How well do first-principles methods describe double perovskite Ca2CoOsO6?

Net moment. Experiment gives 0.177 μB (saturation moment per atom, powder, 5 K, SQUID hysteresis loop to 5 T). Calculations give 0.1 μB/atom with r²SCAN+U, 0.1 μB/atom with PBE+U and 0.3 μB/atom with r2SCAN.